Be (P63/mmc): theory against experiment

Grüneisen parameter at 300 K. Calculations give 1.376 with PET-OMAD-S (machine-learned potential), 1.16 with DFT (PBE), 1.099 with r2SCAN meta-GGA and 1.135 with DFT (PBEsol). Measurements give 1.2 (295 K, experimental ambient value of the thermodynamic parameter) and 1.17.

Thermal expansion at 300 K. Calculations give 10.18 10⁻⁶/K with DFT (PBE), 12.77 10⁻⁶/K with PET-OMAD-S (machine-learned potential), 10.01 10⁻⁶/K with DFT (PBEsol) and 9.391 10⁻⁶/K with r2SCAN meta-GGA. Measurements give 11.2 10⁻⁶/K (293 K, selected literature value), 11.3 10⁻⁶/K (HCP, 298 K), 11.4 10⁻⁶/K (hcp) and 12.4 10⁻⁶/K (mean up to 100 C).

C44. Calculations give 166 GPa with optB86b-vdW, 174 GPa with r2SCAN meta-GGA, 175 GPa with DFT-LDA, 167 GPa with vdW-DF2, 166.2 GPa with DFT (PBEsol), 147.9 GPa with PET-OMAD-S (machine-learned potential), 180.2 GPa with r2SCAN+D3(BJ), 199 GPa with HSE06+D3, 181 GPa with HSE06 hybrid DFT, 182 GPa with PBE0, 160 GPa with RPBE, 160 GPa with revPBE, 167 GPa with optB88-vdW and 174 GPa with r2SCAN+rVV10. Measurements give 162.5 GPa (hcp, single crystal).